Simulation summary

PbSi5 (space group P3m1), -2.4% uniaxial strain along [0001] by DFT-PBEsol => lattice constant a 4.011 Å, lattice constant c 9.650 Å, density 4.293 g/cm³, mean distance to the nearest neighbour 2.375 Å, shortest distance from Si to its first shell of neighbours 2.311 Å, longest distance from Si to its first shell of neighbours 2.612 Å
WSiC₂ (space group No. 122), (001) biaxial strain, ε = +2% by DFT-PBEsol => lattice constant a 4.716 Å, lattice constant c 8.440 Å, density 8.349 g/cm³, mean distance to the nearest neighbour 1.939 Å, shortest distance from Si to its first shell of neighbours 1.902 Å, longest distance from Si to its first shell of neighbours 1.902 Å
LiPdGa₂ (space group No. 225) by DFT-r2SCAN => lattice constant a 6.114 Å, density 7.348 g/cm³, mean distance to the nearest neighbour 2.647 Å [measured: a = 6.055 Å (diffraction)]
Sr₂RhO₂S₂ (space group No. 44), (001) biaxial strain, ε = +1% by DFT-PBE => lattice constant a 4.059 Å, lattice constant b 4.586 Å, lattice constant c 14.25 Å, density 4.685 g/cm³, mean distance to the nearest neighbour 2.292 Å, shortest distance from Sr to its first shell of neighbours 2.379 Å